| compound | space group | functional | atomic volume [A^3/atom] | lab value |
|---|---|---|---|---|
| cubic tricobalt tetrasulfide (Co3S4) | Fd-3m | r2SCANh | 15.4 | volume 14.84 Å³/atom (diffraction) |
| gillespite I (FeBaSi4O10) | - | DFT (PBEsol) | 14.3 | volume 14.19 Å³/atom (diffraction) |
| trigonal Mg2EuSb2 | P-3m1 | B3LYP | 30.9 | volume 29.49 Å³/atom (diffraction) |
| monoclinic In2Na2GeSe6 | Cc | HSEsol | 28.5 | volume 28.33 Å³/atom (293 K, diffraction) |